First-principles data

| crystal | space group | system | functional | result | measured |
|---|---|---|---|---|---|
| 4H-zinc(II) sulfide | P63mc, no. 186 | (0001) in-plane biaxial strain of -0.8% | DFT (PBEsol) | V/N 19 Å^3/atom | unstrained ZnS (4-layer polytype, P63mc): volume = 19.81 Å³/atom (diffraction) |
| Cd6TeS3Se2 | Cm | +0.5% biaxial strain in the (001) plane | r2SCAN meta-GGA | energy difference ΔE with respect to the unstrained lattice 0.272 meV per atom; ⟨σ∥⟩ (tension positive) 0.315 GPa | - |
| AlNO4 | P21, no. 4 | - | DFT (PBEsol) | static dielectric constant 6 | - |
| NiGe2 (nickel digermanide) | P-3m1, no. 164 | - | DFT (PBE) | computed VBM–CBM gap 0.0 eV | - |